{"formula": "SnGe3Si2N8", "sg": "R3m", "xc": "GGA-PBEsol", "polycrystalline shear wave velocity [km s⁻¹]": 5.019, "θ_D from the mean sound velocity [K]": 770.7}
{"formula": "CsLuS2O8", "sg": "P-3m1, No. 164", "xc": "DFT-LDA", "volume per atom [Å3/atom]": 17}
{"formula": "Ba4O3 (barium oxide)", "sg": "P-43m, No. 215", "case": "+1.2% biaxial strain in the (111) plane", "xc": "HSE", "unit-cell parameter a [Å]": 6.076, "density [g/cm³]": 4.423, "mean distance to the closest neighbouring atom [Å]": 2.557, "smallest first-neighbour distance of barium [Å]": 2.553, "maximum first-shell bond length around barium [Å]": 2.582, "out-of-plane strain normal to (111) [%]": -1.129}
{"formula": "vacancy-ordered double perovskite Rb2SeBr6", "sg": "Fm-3m", "xc": "PET-MAD-S 1.6 (machine-learned potential)", "volume per atom [Å3/atom]": 33}
{"formula": "CaCl2", "sg": "P42/mnm", "xc": "HSE", "calculated E_g^dir [eV]": 6.869, "measured": "CaCl2 (Pnnm): band gap 10.5 eV (single crystal, XPS and quantum yield)"}
{"formula": "B6PAs3Sb2", "sg": "P3m1, No. 156", "xc": "r²SCAN", "remark": "without LO-TO splitting", "ω_max(Γ) [1/cm]": 751}
{"formula": "SrHfNiAs2", "sg": "I-4m2", "xc": "HSE", "E_form [eV atom⁻¹]": -1.0}
{"formula": "CuNbO3 (copper niobium oxide)", "sg": "C2/m, No. 12", "case": "+1% biaxial strain in the (001) plane", "xc": "r2SCANh", "volume per atom [Å3/atom]": 14, "measured": "unstrained CuNbO3 (C2/m): volume 13.54 Å³/atom (diffraction)"}
{"formula": "BNbO4", "sg": "F-43m, No. 216", "xc": "SevenNet-0 (machine-learned potential)", "E_form [eV atom⁻¹]": -2.5}
{"formula": "intermetallic VWIrCu", "sg": "Pmmm, No. 47", "xc": "MS0", "E_form [eV atom⁻¹]": -0.1}
{"formula": "Ti4ZnInN2 (titanium zinc indium nitride)", "sg": "P-6m2, No. 187", "case": "-2% uniaxial strain along [1-100]", "xc": "AM05", "average DOS within approximately ±0.2 eV of the Fermi level [states/eV per atom]": 0.482}
{"formula": "Ti3S2Te4", "sg": "P3m1, No. 156", "xc": "DFT-LDA", "average DOS within approximately ±0.2 eV of the Fermi level [states/eV per atom]": 0.462}
{"formula": "intermetallic ScTaGa", "sg": "P4/nmm, No. 129", "xc": "r²SCAN", "direction-averaged ω_p [eV]": 3.646, "bare in-plane plasma frequency ω_p,ab [eV]": 4.428, "Drude ħω_p (c-axis component) [eV]": 0.805, "direction-averaged resistivity scaling figure of merit (ρ_0λ) [10⁻¹⁶ Ω m²]": 21.49, "bulk resistivity × MFP, basal plane [10⁻¹⁶ Ω m²]": 14.74, "ρλ along the c-axis [10⁻¹⁶ Ω m²]": 254.1}
{"formula": "Ca6MgCd3InGa", "sg": "I4mm, No. 107", "xc": "HSE", "average DOS within approximately ±0.4 eV of the Fermi level [states/eV per atom]": 0.508, "mixing enthalpy with respect to I4mm Ca6MgCd3Ga2 and I4mm Ca6MgCd3In2 [meV/atom]": 4.582}
{"formula": "NaLi3Zr2Se6", "sg": "C2", "xc": "GGA-PBEsol", "remark": "doubtful", "⟨ε_∞⟩": 8.920, "mean long-wavelength refractive index": 2.987}
{"formula": "SbInSe3", "sg": "P21/m, No. 11", "xc": "PET-OMAD-S (machine-learned potential)", "bulk modulus B_0 [GPa]": 31}